Simulation summary

Within PBEsol, Ga4PbSi (R3m) (-2% uniaxial strain along [0001]) is found to have a unit cell dimension a of 3.927 angstrom, a unit-cell edge length c of 27.88 angstrom, a theoretical density of 6.878 g/cm^3, a mean distance to the closest neighbouring atom of 2.680 angstrom, a shortest Si–neighbor distance in the first coordination shell of 2.583 angstrom and a largest Si–ligand distance in the first coordination shell of 2.654 angstrom.

trigonal In6SbAs5 (P3m1) (-1% uniaxial strain along [0001]) was studied in r²SCAN, where its unit cell dimension a equals 4.384 angstrom, its unit-cell edge length c equals 21.24 angstrom, its theoretical density equals 5.566 g/cm^3, its mean distance to the closest neighbouring atom equals 2.647 angstrom, its shortest As–neighbor distance in the first coordination shell equals 2.620 angstrom and its largest As–ligand distance in the first coordination shell equals 2.665 angstrom.

In experiments on K2Sb4S7 (C2/c), a = 10.13, b = 7.95, c = 17.63 Å (crystal structure determination, on the paper's own axes). Within r²SCAN, monoclinic K2Sb4S7 (C2/c) is found to have a unit cell dimension a of 10.21 angstrom, a b lattice parameter of 8.063 angstrom, a unit-cell edge length c of 17.73 angstrom, a theoretical density of 3.605 g/cm^3, a mean distance to the closest neighbouring atom of 2.565 angstrom and a conventional unit cell angle β of 94.70 deg.

tetragonal GeSb2Se4 (I-4m2) (at 0.5 GPa) was studied in PBEsol, where its unit cell dimension a equals 5.634 angstrom, its unit-cell edge length c equals 11.10 angstrom, its theoretical density equals 5.957 g/cm^3, its mean distance to the closest neighbouring atom equals 2.782 angstrom, its shortest Ge–neighbor distance in the first coordination shell equals 2.734 angstrom and its largest Ge–ligand distance in the first coordination shell equals 2.817 angstrom.

trigonal Sr3Nb2TiO9 (P-3m1) (-0.75% uniaxial strain along [0001]) was studied in PBEsol, where its unit cell dimension a equals 5.638 angstrom, its unit-cell edge length c equals 6.844 angstrom, its theoretical density equals 5.645 g/cm^3, its mean distance to the closest neighbouring atom equals 2.142 angstrom, its shortest O–neighbor distance in the first coordination shell equals 1.970 angstrom and its largest O–ligand distance in the first coordination shell equals 2.007 angstrom.

trigonal In3GaTe2Se2 (P3m1) (-0.8% uniaxial strain along [11-20]) was studied in PBE+D3(BJ), where its unit cell dimension a equals 4.117 angstrom, its unit-cell edge length c equals 16.95 angstrom, its theoretical density equals 5.547 g/cm^3, its mean distance to the closest neighbouring atom equals 2.706 angstrom, its shortest Se–neighbor distance in the first coordination shell equals 2.580 angstrom and its largest Se–ligand distance in the first coordination shell equals 2.680 angstrom.

Within PBE, Fe5Mo3 (Im-3m) (+1.2% biaxial strain in the (111) plane) is found to have a unit cell dimension a of 5.965 angstrom, a theoretical density of 8.874 g/cm^3, a mean distance to the closest neighbouring atom of 2.546 angstrom, a shortest Mo–neighbor distance in the first coordination shell of 2.546 angstrom, a largest Mo–ligand distance in the first coordination shell of 2.595 angstrom and a strain perpendicular to the (111) plane of -0.947 %.

CaBe2Ge2-type SrPt2As2 (+3% biaxial strain in the (001) plane) was studied in PBEsol, where its unit cell dimension a equals 4.565 angstrom, its unit-cell edge length c equals 9.607 angstrom, its theoretical density equals 10.41 g/cm^3, its mean distance to the closest neighbouring atom equals 2.680 angstrom, its shortest As–neighbor distance in the first coordination shell equals 2.492 angstrom and its largest As–ligand distance in the first coordination shell equals 2.578 angstrom.

Within LDA, tetragonal ZrSi5N8 (I-4) (+1.5% biaxial strain in the (001) plane) is found to have a unit cell dimension a of 6.748 angstrom, a unit-cell edge length c of 6.386 angstrom, a theoretical density of 3.926 g/cm^3, a mean distance to the closest neighbouring atom of 1.752 angstrom, a shortest Si–neighbor distance in the first coordination shell of 1.700 angstrom and a largest Si–ligand distance in the first coordination shell of 1.811 angstrom.

monoclinic In2GeSiO7 (Cm) (+0.8% biaxial strain in the (100) plane) was studied in PBEsol, where its unit cell dimension a equals 6.547 angstrom, its b lattice parameter equals 8.840 angstrom, its unit-cell edge length c equals 4.887 angstrom, its theoretical density equals 5.314 g/cm^3, its mean distance to the closest neighbouring atom equals 1.767 angstrom and its shortest Ge–neighbor distance in the first coordination shell equals 1.756 angstrom.

Within PBE, orthorhombic ordered Mg0.25Zn0.75S (Pmm2) (+3% biaxial strain in the (001) plane) is found to have a unit cell dimension a of 4.009 angstrom, a b lattice parameter of 8.027 angstrom, a unit-cell edge length c of 5.300 angstrom, a theoretical density of 3.395 g/cm^3, a mean distance to the closest neighbouring atom of 2.387 angstrom and a shortest Zn–neighbor distance in the first coordination shell of 2.367 angstrom.

In the lab, CsGeCl3 (hexagonal) shows a density of 3.15 g/cm³ (298 K). rhombohedral CsGeCl3 (R3m) was studied in PBE, where its unit cell dimension a equals 7.742 angstrom, its unit-cell edge length c equals 9.741 angstrom, its theoretical density equals 3.072 g/cm^3 and its mean distance to the closest neighbouring atom equals 2.703 angstrom.

Within PBEsol, tetragonal ordered Hf0.4Ti0.6N (I4/mmm) is found to have a unit cell dimension a of 3.077 angstrom, a unit-cell edge length c of 21.68 angstrom, a theoretical density of 9.234 g/cm^3 and a mean distance to the closest neighbouring atom of 2.102 angstrom.

Within PBEsol, GaAlN2 (R-3m) (at 12 GPa) is found to have a unit cell dimension a of 2.882 angstrom, a unit-cell edge length c of 14.12 angstrom, a theoretical density of 6.119 g/cm^3, a mean distance to the closest neighbouring atom of 2.024 angstrom and a mean Ga-site bond distance (CN = 6) of 2.067 angstrom.

Within PBE, rhombohedral ordered Zn0.5Cd0.5Te (R3m) is found to have a unit cell dimension a of 4.519 angstrom, a unit-cell edge length c of 44.55 angstrom, a theoretical density of 5.475 g/cm^3, a mean distance to the closest neighbouring atom of 2.739 angstrom, a shortest Zn–neighbor distance in the first coordination shell of 2.673 angstrom and a largest Zn–ligand distance in the first coordination shell of 2.736 angstrom.

Experiment gives unstrained LiFe6Ge4 (monoclinic, C2/m) a density of 7.1 g/cm³ (directly measured, not X-ray density). Experiment gives unstrained LiFe6Ge4 (R-3m) a = 5.052, c = 19.675 Å (powder X-ray diffraction). Within PBEsol, rhombohedral LiFe6Ge4 (R-3m) (+1.5% biaxial strain in the (0001) plane) is found to have a unit cell dimension a of 5.035 angstrom, a unit-cell edge length c of 19.00 angstrom, a theoretical density of 7.555 g/cm^3, a mean distance to the closest neighbouring atom of 2.435 angstrom, a shortest Li–neighbor distance in the first coordination shell of 2.414 angstrom and a largest Li–ligand distance in the first coordination shell of 2.414 angstrom.